Simulation summary

Compound, Space group, System, experiment, Method, Remark, Result
V6Ag3C4, P-31m, -, -, r2SCAN, -, net magnetic moment 0.00 μB per atom
Sn(PO4)F, "P4/n, No. 85", -, -, r2SCAN, -, formation energy -2.29 eV per atom
gadolinium(II) oxide, "P3m1, No. 156", -, -, r2SCAN+rVV10, -, formation energy -3.05 eV per atom
Zr6Pb3C4, "R3m, No. 160", -, -, r2SCAN, the magnetic order is undecided, largest atomic moment 0.07 μB; magnetisation 0.02 T; size of the spin polarisation at Fermi level 23 %
EuPt2Si2 (1 0 1) surface, "I4/mmm, No. 139", -, -, r2SCAN, -, work function 2.95 eV
SrSnAs2, "I4/mcm, No. 140", -, -, HSE06 with spin-orbit coupling, -, excess of the least direct gap over the band gap by HSE06 with spin-orbit coupling 0.67 eV; narrowing of HSE06's band gap by spin-orbit coupling 0.02 eV
TiMn6Ge6, "P6/mmm, No. 191", -, -, r2SCAN, -, formation energy -0.22 eV per atom
BaCaAgIO6 (0 1 1) surface, "Pc, No. 7", -, -, r2SCAN, -, surface energy 0.63 J/m²
zircon-type thorium orthogermanate, -, -, -, r2SCAN, -, net magnetic moment 0.00 μB per atom
barium platinate (10-12) surface, "P63/mmc, No. 194", -, -, r2SCAN, perhaps lowered by a distortion, surface energy 0.94 J/m²
CdZn3O4 (0 1 0) surface, "Pmn21, No. 31", -, -, r2SCAN+rVV10, -, semilocal ionisation energy 5.81 eV; semilocal electron affinity 5.07 eV
calcium-ferrite-type CaCr2O4, -, -, "ordered moment 2.88 μB (for Cr, 1.5 K, neutron powder diffraction)", r2SCAN, -, largest atomic moment 2.39 μB; magnetisation 0.00 T; lead of parallel spins over the best other order -24 meV per magnetic atom
LiMgHf2HgB7, P-3m1, -, -, r2SCAN, -, density 8.29 g/cm³; cohesive energy 5.61 eV/atom; states at Fermi level 0.106 per eV per atom
CsCl-type ZrZn, -, -, -, r2SCAN, -, density 7.09 g/cm³; energy above competing phases -29 meV/atom; cohesive energy 3.90 eV/atom; states at Fermi level 0.16 per eV per atom
Sr16Bi7PdPtSc7O48, "P1, No. 1", -, -, r2SCAN, -, volume 13.6 Å³ per atom
Nb2MoCN2, "Amm2, No. 38", isolated Cu impurity, -, r2SCAN, -, heat of solution of Cu 2.67 eV; heat of solution of Cu at saturation 2.67 eV; change of volume by one atom of Cu -2.1 Å³; excess of the heat at saturation over that from the element 0.00 eV